DFT results

- (010) ZrTiN surface (C2/m, monoclinic), 7.9 Å slab: HSE density of states within about 0.2 eV of the Fermi level 0.492 states/eV per atom
- ScSe (P6₃/mmc, hexagonal), neutral interstitial oxygen atom, cell size N_atoms = 36: GGA-PBEsol density of states within about 0.4 eV of the Fermi level 0.606 states/eV per atom
- Ta2NbCN2 (P3m1), W substituting for Nb, 1 in 4: GGA-PBEsol substitution energy 0.47 eV
- TaNO (C2/m), Ir substituting for Ta (next to 3 N and 3 O), 1 in 12: HSE substitution energy 8.01 eV
- Pt6Zn8Al (R-3): optPBE-vdW density of states within about 0.4 eV of the Fermi level 0.372 states/eV per atom
- 2H-SiC (P63mc), Ir substituting for Si, 2.78% Ir: r²SCAN lattice constant a 3.086 Å, lattice constant c 5.056 Å, mean distance from the doped site to its 4 nearest neighbours 2.018 Å, change in volume per atom 0.845 %
- La₃Pd (Cmcm, orthorhombic): r2SCAN+SOC volume 31.5 Å³ per atom
- Rb₂CoNi₂S₄ (Fmmm, orthorhombic), neutral interstitial sulfur, cell size N_atoms = 36: r²SCAN net spin moment of the cell 4 μB, largest spin moment on one atom 1.064 μB
- Ti2Te3 (C2/m), (010) surface, 5.6 Å film: HSE12s (remark: doubtful) calculated smallest direct gap 0.225 eV
- RbAu3Se2 (P-3m1): PET-OMat-S+D3(BJ) (machine-learned potential) (remark: doubtful: it relaxed to a cell whose proportions differ from the given one's by over 8%) volume 27.6 Å³ per atom [measured: volume 28.17 Å³/atom (diffraction)]
- Ta₂V₄RhNi (Pm, monoclinic): r²SCAN bulk modulus 221 GPa
- AgCuFe₂O₄ (P-6m2, hexagonal), neutral silver antisite on the iron site, cell size N_atoms = 32: r2SCAN+rVV10 (remark: doubtful: a missing or small moment may come from starting with too little spin, or none) net spin moment of the cell 34.92 μB
- WIr₂Al₈ (Immm, orthorhombic): GGA-PBEsol lowest optical phonon at the zone centre (negative if imaginary) 102.3 cm⁻¹
- Pb3SnSe4 (C2/m), (010) surface, 10.7 Å film: DFT-LDA work function 4.60 eV
- RbAuC2 (P4/mmm), (110) surface, 12.6 Å film: DFT-LDA electron affinity 2.70 eV
- BiIn₃Se₆ (P2₁/m, monoclinic), lead substituting for indium (site 2 of 3), site fraction 1/12: GGA-PBEsol (remark: doubtful) net spin moment of the cell 0.305 μB, largest spin moment on one atom 0.043 μB
- (10-10) Ag₂V₃S₆Te surface (P-62m, hexagonal), 14.1 Å slab: SevenNet-0 (machine-learned potential) surface energy 0.65 J/m²
- (110) BaO₆Br₂ surface (C2/c, monoclinic), 12.3 Å slab: GGA-PBEsol electron affinity 2.62 eV
- (110) CdSn₄Te₅ surface (I4, tetragonal), 20.9 Å slab: GGA-PBEsol surface energy 0.32 J/m²
- CaCuAl (I4/mmm, tetragonal): optB86b-vdW (remark: doubtful: it includes the strain energy of another functional's geometry) formation energy -0.27 eV per atom
- Mg3HfTi2N6 (C2/m), neutral Mg vacancy (site 1 of 2), 48-atom cell: r²SCAN mean outward shift of the defect site's first shell of neighbours 0.094 Å, largest shift of a host atom 0.108 Å
- (110) Ni₂CuSb surface (Fm-3m, cubic), 6.3 Å slab: BLYP surface energy 0.72 J/m²
- (11-20) Ta₂MoCrN₄ surface (P-6m2, hexagonal), 7.1 Å slab: r²SCAN surface energy 2.56 J/m²
- (10-10) KTl surface (P6₃/mmc, hexagonal), 13.9 Å slab: r²SCAN surface energy 0.36 J/m²